Simulation summary

Calculations on Fe3Co4Ni5 in Pmm2, No. 25 (+1.5% (001) biaxial strain, out-of-plane dimension fixed) with PET-OMat-S (machine-learned potential) yield an energy relative to the unstrained cell of 5.786 meV/atom and a mean in-plane stress, positive in tension of 5.508 GPa.
With GGA-PBEsol, we obtain for Ti2HfMoC4 in C2/m, No. 12 (in the unit cell of Ti2VMoC4) a bulk modulus of 396 GPa.
With GGA-PBEsol, we obtain for TaNbInC in P-3m1, No. 164 an energy of formation of -0.49 eV/atom.
Calculations on TiMoTaC3 in C2/c, No. 15 with WC (remark: doubtful: it includes the strain energy of another functional's geometry) yield an energy relative to the Imm2 order of -0.429 meV/atom.
Calculations on Ba9Ge4O in I4/m, No. 87 with optPBE-vdW (remark: doubtful: the gap is so narrow that the bands may be crossed or inverted) yield a calculated band gap of 0.05 eV.
With PET-OMat-S+D3(BJ) (machine-learned potential), we obtain for C17H15NO4 in P1 (at 3 GPa) a volume of 8.1 Å³/atom. Experimentally, C17H15NO4 (P1) at ambient pressure has a volume of 10.02 Å³/atom (293 K, diffraction).
Calculations on Ba5Bi2OSe in P4/mmm (on the lattice of Ba5Bi2OTe) with HSE yield a calculated band gap of 1.09 eV.
With GGA-PBEsol, we obtain for Ni6InGaN in P42/mmc, No. 131 a volume of 11.2 Å³/atom.